Simulation summary

Ti3P-type Ta₃Si, (110) slab, Ta-terminated, with Ta and TaSi beneath | r2SCAN | tensile surface stress τ averaged over in-plane directions 0.7 N/m
triclinic NbS₃, N replacing S (N_S), 2i, frac. coords. 0.04 0.13 0.84, growth conditions minimizing the defect's E_form | r2SCAN+rVV10 with HSE06 band edges | formation energy for EF in the middle of the band gap 1.93 eV
Ti₂OF₅ [I4/mmm, tetragonal] | r2SCAN | magnetic moment on the titanium atom 0.36 μ_B | magnetic moment on the oxygen atom -0.06 μ_B
Cs₂Ba₃Cu₂Sb₂S₁₀ [C2/m, monoclinic], P replacing S (P_S), on the 8j site with fractional coordinates 0.06, 0.14, 0.74 | DD-RSH-CAM (remark: further charges may be stable) | ε(1+/0) − Ev 0.54 eV | Ec − ε(1+/0) 2.55 eV | ε(0/1-) − Ev 1.83 eV | Ec − ε(0/1-) 1.26 eV | ε(1-/3-) − Ev 2.52 eV | Ec − ε(1-/3-) 0.57 eV
ZnTe [F-43m], (110) surface, ending in ZnTe over ZnTe, from the bulk band edges | HSE06 | IP 5.63 eV; vs expt.: ionisation energy = 5.76 eV ((110) face)
BaZn₂(AsO₄)₂ [P2₁/c, monoclinic], F replacing O (F_O), site 4e, (x, y, z) = (0.44, 0.64, 0.62), μ limit with the lowest defect E_form | r2SCAN with HSE06 band edges | formation energy for EF in the middle of the band gap 0.84 eV
ordered Ga₀.₅Al₀.₅Sb [R3m, rhombohedral], (011̄8) slab, GaAlSb₂-terminated, with GaAlSb₂ beneath, from the bulk band edges | r2SCAN+rVV10 | E_vac − E_CBM 4.14 eV
ZnFe₁.₅V₀.₅O₄ [Fd3̄m, cubic], randomly substituted solid solution | r2SCAN+U | mixing enthalpy 3.0 meV atom⁻¹ | interaction parameter Ω 0.056 eV per shared site | net spin moment ms 0.00 Bohr magnetons per atom | ρ 5.27 g cm⁻³ | volume in excess of the Vegard's law prediction 0.0 %
cotunnite-type BaF₂, (011) slab, F-terminated, with F and Ba beneath, from the bulk band edges | HSE06 | E_vac − E_CBM -0.18 eV
CrB-type NbB [Cmcm], (010) surface, ending in Nb over B | r2SCAN | vertical relaxation of surface niobium (negative towards the centre of the slab) -0.02 Å
trigonal SmH₃, (0001) slab, terminated by 3 H, with H beneath, from the bulk band edges | r2SCAN (remark: 4f levels left out) | IP 4.62 eV
Ba₂MgBiSb [Cmc2₁, orthorhombic], (010) slab, Ba-terminated, with Bi beneath, from the bulk band edges | HSE06 | E_vac − E_CBM 2.06 eV
RbSb₂ [C2/m, monoclinic], self-trapped electron polaron | r2SCAN+rVV10 (remark: no self-trapped carrier was found) | self-trapping energy EST 0.00 eV
Gd₃Ir [Pnma, orthorhombic], (100) slab, terminated by 2 Gd, with Ir beneath | r2SCAN | vertical relaxation of surface gadolinium (negative towards the centre of the slab) -0.27 Å
Ca3In2Si3O12 [Ia-3d], Mg on In's site | r2SCAN with HSE06 band edges (remark: further charges may be stable) | ε(0/1-) − Ev 1.52 eV | Ec − ε(0/1-) 4.14 eV
ZrMoGe [Pnma, orthorhombic], (001) slab, Zr-terminated, with Ge beneath | r2SCAN | E_vac − EF 4.15 eV
BaHf₂O₅ [C2/m, monoclinic], O vacancy (V_O), lattice site 4i, frac. coords [0.3, 0, 0.62] | DD-RSH-CAM (remark: further charges may be stable) | ε(2+/1+) − Ev 4.41 eV | Ec − ε(2+/1+) 2.09 eV | ε(1+/0) − Ev 5.27 eV | Ec − ε(1+/0) 1.23 eV
CaLaGa₃S₇ [P2₁, monoclinic], H at an interstitial site (Hᵢ) | r2SCAN with HSE06 band edges | ε(1+/1-) − Ev 1.94 eV | Ec − ε(1+/1-) 1.39 eV
Zr₃P [P4₂/n, tetragonal], (100) slab, Zr-terminated, with P beneath | r2SCAN | E_vac − EF 3.44 eV
LaFe₂Si₂ [I4/mmm, tetragonal], (001) slab, terminated by a half layer of La, with Si beneath | r2SCAN | vertical relaxation of surface lanthanum (negative towards the centre of the slab) -0.29 Å
SrPtAl₂ [Cmcm, orthorhombic], (010) slab, Sr-terminated, with 2 Al beneath | r2SCAN | tensile surface stress τ averaged over in-plane directions 0.2 N/m
YCuOSe [P4/nmm], (101) surface, ending in Se over CuO, from the bulk band edges | HSE06 | E_vac − E_CBM 3.10 eV
titanite-type CaAlTaO₅, neutral Ta vacancy (V_Ta), μ_Ta at the Ta-rich limit | r2SCAN | unrelaxed defect formation energy 20.81 eV | change in net magnetic moment 1 μ_B
Cd₂ZnTe₃ [Cc, monoclinic], Cd vacancy (V_Cd), Wyckoff site 4a, x = 0, y = 0.08, z = 0 | HSE06 | ε(2+/0) − Ev 0.17 eV | Ec − ε(2+/0) 1.59 eV | ε(0/2-) − Ev 0.45 eV | Ec − ε(0/2-) 1.32 eV
Ge₂ON₂ [Cmc2₁, orthorhombic] | r2SCAN | enthalpy of formation -0.66 eV per atom
BaAl4S7 [Pmn21], Ba vacancy | r2SCAN with HSE06 band edges (remark: further charges may be stable) | zero-phonon line for electron capture in charge state -1 2.87 eV | relaxation energy E_rel (electron capture, initial charge -1) 0.55 eV | average vibrational quantum for electron capture by a centre of charge -1 44 meV | lower-bound Huang-Rhys factor for capture of an electron by the defect with charge -1 12.7 | classical barrier height Eb for radiationless electron capture at defect charge -1 2.41 eV | Eem (radiative e⁻ capture, initial charge -1) 2.31 eV
KTlO₂ [R3̄m, rhombohedral], Ba replacing K (Ba_K) | HSE06 (remark: further charges may be stable) | ε(1+/0) − Ev 2.05 eV | Ec − ε(1+/0) 0.03 eV
CsErCdTe3 [Cmcm], Cd vacancy, in the growth that favours it most | r2SCAN+rVV10 with HSE06 band edges | formation energy for EF in the middle of the band gap 0.17 eV
La₂BiCuS₅ [Pnma, orthorhombic], (100) slab, S-terminated, with Bi beneath | r2SCAN | surface formation energy 0.68 J m-2
Fe₇Al₂ [P3̄m1, trigonal], (0001) slab, Fe-terminated, with Fe and Fe beneath | r2SCAN | E_vac − EF 3.83 eV
orthorhombic BeSiN₂, Al replacing Be (Al_Be) | r2SCAN with HSE06 band edges (remark: further charges may be stable) | emission FWHM at 300 K for hole capture in charge state -1 0.93 eV
cubic GeTe, (110) slab, GeTe-terminated, with GeTe beneath, from the bulk band edges | HSE06 | E_vac − E_CBM 3.91 eV; vs expt.: GeTe (R3m): electron affinity = 4.2 eV (2e+20 carriers per cm³, from Al-Al2O3-GeTe junction, tunnelling)